crystal	symmetry	system	theory	remark	result	expt.
ScCoAl	Cmcm, #63	double counting: fixed, bands: pbesol, kelvin: 600	PBEsol+DMFT at 600 K with a fixed double counting, paramagnetic	-	paramagnet's gap by DMFT 0.0 eV; mass enhancement by DMFT 1.36; electronic heat capacity coefficient γ by DMFT, per formula unit 9.8 mJ/(mol K²); paramagnet's largest lasting local moment along one axis by DMFT 0.33 μB; largest instantaneous local moment along one axis by DMFT 1.46 μB	-
Sb6O13	Imm2, #44	(110) facet	r²SCAN+rVV10	-	ionization potential 7.04 eV	-
strontium hexahydroxocuprate(II)	P21/c, #14	transition: Néel	HSE06 fit to orders	-	Curie-Weiss temperature by the fit to orders in HSE06 0.0 K	-
PdAg4Au4	I4/mmm, #139	(110) facet	r2SCAN	-	surface energy 1.10 J/m2	-
Cs2Ba2O3	P21/c, #14	-	r²SCAN+rVV10	-	shear modulus 8 GPa; Young's modulus 22 GPa	-
K2ZnO2	Ibam, #72	-	HSE06	-	calculated band gap 3.71 eV	-
In2TeS2	I41md, #109	-	r²SCAN+rVV10	-	formation energy -0.62 eV/atom	-
Mg2Nb2O7	P21/c	-	G₀W₀@r²SCAN (with r²SCAN's spin-orbit coupling added)	-	calculated least direct gap by G0W0 with spin-orbit coupling 5.30 eV; calculated excess of the least direct gap over the band gap by G0W0 with spin-orbit coupling 0.07 eV	-
high-temperature Ru2Ge3	-	-	HSE06	-	calculated band gap 0.77 eV	band gap 0.34 eV (high-temperature, thermal gap)
Y12Ni6Pb	Im-3, #204	(111) facet	r2SCAN	-	surface energy 1.14 J/m2	-
BaSm2Te4	Pnma, #62	-	r²SCAN+rVV10	-	volume 36.5 Å³/atom	volume 36.07 Å³/atom (diffraction)
Mg2InPN4	Pmn21, #31	-	AFQMC on cohesion (with the RPA's size correction)	-	cohesive energy by AFQMC 4.439 eV per atom; share of the cohesive energy that comes from correlation 46 %	-
V3P	P42/n, #86	(210) facet	r2SCAN	-	surface energy 2.54 J/m2	-
Pm2RuGa3	P63/mmc, #194	-	PBEsol+DMFT at 600 K with a fixed double counting	4f levels left out	magnetic ions' share of the states at the poorer edge of the gap by DMFT, taken as 0 if there is no gap or a wide band sets it 0.00 %	-
BYF	I222, #23	-	diffusion Monte Carlo on cohesion (with LDA's fixed nodes, against r²SCAN)	-	correction by diffusion Monte Carlo to the cohesive energy 0.03 eV per atom	-
Ta3Mn7FeAl	P3m1	-	r2SCAN	the magnetic order is undecided	magnetic moment 0.74 μB/atom	-
CrGa4	Pnnm, #58	(210) facet	r2SCAN	-	surface energy 0.72 J/m2	-
V6IrSi	Pm-3, #200	-	r2SCAN	-	formation energy -0.52 eV/atom	-
rhombohedral Ba2BiTaO6	-	non-spin-polarized	r2SCAN	-	formation energy -2.77 eV/atom	-
Ca2AsI	R-3m, #166	-	r²SCAN+rVV10	-	bulk modulus 36 GPa	-
RuOs	P-6m2, #187	-	r2SCAN	-	bulk modulus 386 GPa	-
HfZrC	C2/m	-	PBEsol	-	shear modulus 75 GPa; Young's modulus 189 GPa	-
wurtzite ZnO	P63mc	-	r²SCAN+rVV10	-	shear modulus 40 GPa; Young's modulus 111 GPa	shear modulus 45 GPa (hexagonal, polycrystal, 293 K), Young's modulus 125 GPa (ceramic, approximate, extrapolated to zero porosity, ultrasonic velocity)
Mg4Te3S	Pmm2, #25	-	r2SCAN	-	density 3.47 g/cm³; energy above competing phases 39 meV/atom; cohesive energy 3.25 eV/atom	-